UN (space group Fm-3m) was studied in LDA, where its spin moment per U atom equals 0.82 Bohr magnetons. As measured, it has an ordered moment of 0.75 μB (for U).
uranium monoxide (UO) (space group Fm-3m) was studied in r2SCAN+D3, where its spin moment per U atom equals 1.68 Bohr magnetons.
Within r2SCAN+D4, uranium tetraboride (UB4) (space group P4/mbm) is found to have a spin moment per U atom of 1.80 Bohr magnetons.
Ru2USi2 (space group I4/mmm) was studied in r2SCANh, where its spin moment per U atom equals 2.40 Bohr magnetons. In the lab, Ru2USi2 (I4/mmm) shows an ordered moment of 0.03 μB (for U, low temperature ordered moment).
tetragonal triuranium silicide was studied in PBE0, where its spin moment per U atom equals 0.30 Bohr magnetons.
Within SCAN, uranium diarsenide (UAs2) (space group P4/nmm) is found to have a spin moment per U atom of 1.66 Bohr magnetons. Measurements on it find an ordered moment of 1.6 μB (for U, 4.2 K).
Within PBE, fluorite uranium dioxide is found to have a spin moment per U atom of 1.67 Bohr magnetons. When it is measured, the ordered moment is 1.74 μB (for U).
Within B3LYP, UB2 (space group P6/mmm) is found to have a spin moment per U atom of 1.18 Bohr magnetons.
uranium trisilicide (USi3) (space group Pm-3m) was studied in RPBE, where its spin moment per U atom equals 0.00 Bohr magnetons.
Within revPBE, tetragonal uranium disilicide is found to have a spin moment per U atom of 1.75 Bohr magnetons.
Within r2SCAN0, AuCu3-type uranium trialuminide is found to have a spin moment per U atom of 2.49 Bohr magnetons.